Simulation summary

- PbZnSSe (R3m): MACE-MPA-0 (machine-learned potential) lowest zone-centre optic mode frequency (negative when imaginary) 27.50 cm-1
- Mg3CdO4 (Pm-3m), -1% biaxial strain in the (110) plane: DFT-PBEsol D_calc 4.941 g/cm3, nearest-neighbor distance averaged over all atoms 2.176 angstrom, shortest bond length from O to its first coordination sphere 2.176 angstrom, distance from O to its farthest first-shell neighbor 2.194 angstrom, out-of-plane strain ε⊥ for the (110) orientation 0.682 %
- PtS8Sn3 (P-3m1), on the lattice of Sn3PtSe8: rVV10 (remark: doubtful) electron effective mass m* 0.54 mₑ
- GeNi4Si3 (R3): DFT (LDA) volume per atom 11.3 Å³/atom
- Mo2Se3Te (P-3m1): r2SCAN+D3(BJ) formation energy per atom -0.62 eV/atom
- FeIP (Pmn21), +1% uniaxial strain along [010]: MACE-MPA-0 (machine-learned potential) (remark: doubtful: it relaxed to a cell whose proportions differ from the given one's by over 8%; without LO-TO splitting) highest Γ-point phonon frequency 254 cm-1
- HfO6Pb2Zr (I4/m): SevenNet-l3i5 (machine-learned potential) (remark: without LO-TO splitting) highest Γ-point phonon frequency 756 cm-1
- FeTe2Zn (Pmmm): DFT-PBEsol net magnetization 0.00 μB/atom
- Al7As8Ga (C2/m), -0.75% uniaxial strain along [100]: DFT-PBEsol D(E) averaged from about 0.4 eV below to about 0.4 eV above EF 0.240 states/eV per atom, strain energy 0.428 meV atom⁻¹, uniaxial tensile stress (negative in compression) -1.080 GPa
- Al3AsP2 (P3m1), +2.4% biaxial strain in the (0001) plane: revPBE+D3(BJ) volume per atom 21.3 Å³/atom
- B-phase O2V, +6.75% shear strain between [010] and [100]: DFT-PBE calculated band gap Eg 0.00 eV; vs experiment: O2V (C2/m): band gap = 0.6 eV (give or take 0.1, in a phase that strain holds, at an unstated temperature, by infrared spectroscopy and ellipsometry, on a twinned crystal)
- Lu2Ni3Ge5 (Ibam): DFT-PBE net magnetization 0.00 μB/atom